Na₄Cu₂NiF₁₀ [P2₁/c] was studied in a learned potential, on a structure that the potential relaxed and DFT didn't, where its MLIP-relaxed volume (no DFT relaxation) equals 11.85 Å^3/atom, its MLIP formation energy (MLIP-relaxed structure, no DFT relaxation) equals -2.474 eV atom⁻¹ and its MLIP energy above competing phases (MLIP-relaxed structure, no DFT relaxation) equals 12 meV/atom.

Experiment gives Mg2SiO4 (Pnma) a band gap of 7.8 eV (forsterite). Within HSE06, Mg₂SiO₄ [Pnma] is found to have a computed band-gap energy of 6.01 eV.

GeSbTe₃ [R3m] was studied in vdW-DF-cx, where its net spin moment equals 0.00 Bohr magnetons per atom.

Within r2SCAN, Na₂GaBO₄ [P2₁/c] is found to have a computed minimum vertical gap between the valence and conduction bands of 4.34 eV.

Ga6Se [Pmna] was studied in r2SCAN, where its formation energy equals -0.14 eV atom⁻¹.

ScNb2Pd [Pmma] was studied in r2SCAN, where its formation energy equals -0.43 eV atom⁻¹.

Within r2SCAN, the (100) facet of Sb₂O₅ [C2/c] is found to have a specific surface energy of 0.97 J/m2.

TiV₃Co₂AlB₁₂ [Imm2] (compare: mixture) was studied in PBEsol, where its volume V from the PBE functional revised for solids (PBEsol) equals 7.83 Å^3/atom and its E_f (PBEsol) equals -0.656 eV atom⁻¹.

Li₃LaGa₂ [C2/m] was studied in r2SCAN, where its net spin moment equals 0.00 Bohr magnetons per atom.

Within r2SCAN, HfCo₂Si₂ [I4/mmm] (NSP calculation) is found to have a volume of 13.1 Å^3/atom.

Within r2SCAN, HoRuB₂ [Pnma] is found to have a volume of 12.2 Å^3/atom.

Zr₃Nb₂Sn₂Si [P6₃/mmc] was studied in r2SCAN, where its ρ equals 7.44 g/cm³, its formation energy with respect to competing phases equals 44 meV/atom, its cohesive energy Ec equals 5.75 eV atom⁻¹ and its N(EF) equals 0.62 per eV per atom.

CoMoN2 [P63/mmc] was studied in r2SCAN, where its formation energy equals -0.35 eV atom⁻¹.

Within r2SCAN, TaIr₃ [P6₃/mmc] (NSP calculation) is found to have a formation energy of -0.74 eV atom⁻¹.

NbCo₃P₂ [Pmn2₁] was studied in r2SCAN+rVV10, where its max. atomic moment equals 1.59 μB, its Js equals 0.45 T, its modulus of the electron spin polarization P(EF) equals 89 % and its energetic preference for ferromagnetism over the lowest-lying alternative ordering equals 14 meV per magnetic atom.

Ba₂CaRuSb₃ [Cmce] was studied in r2SCAN, where its formation energy equals -0.84 eV atom⁻¹.

HfZrCr₄ [F4̄3m] was studied in PBEsol, where its shear elastic modulus equals 64 GPa and its E-modulus equals 174 GPa.

Zr6Ti12O [R-3m] was studied in r2SCAN, where its formation energy equals -0.26 eV atom⁻¹.

α-CaAlF5 [C2/c] was studied in r2SCAN, where its net spin moment equals 0.00 Bohr magnetons per atom.

Within r2SCAN, the (023) facet of ThC [Cmcm] is found to have a specific surface energy of 1.09 J/m2.

Within r2SCAN+rVV10, NbNF₂ [Pbca] is found to have a net spin moment of 0.00 Bohr magnetons per atom.

Within r2SCAN, LaCuZrN2 [P-1] is found to have a net spin moment of 0.00 Bohr magnetons per atom.

Experiment gives Nb5Si3 (I4/mcm) a volume of 16.03 Å³/atom (diffraction) and a formation enthalpy of -486 kJ/mol (298 K). Nb₅Si₃ [I4/mcm] (compare: mixture) was studied in PBEsol, where its volume V from the PBE functional revised for solids (PBEsol) equals 15.82 Å^3/atom and its E_f (PBEsol) equals -0.734 eV atom⁻¹.

Within r2SCAN, Ca₆TiO₈ [Fm3̄m] (NSP calculation) is found to have a volume of 13.9 Å^3/atom.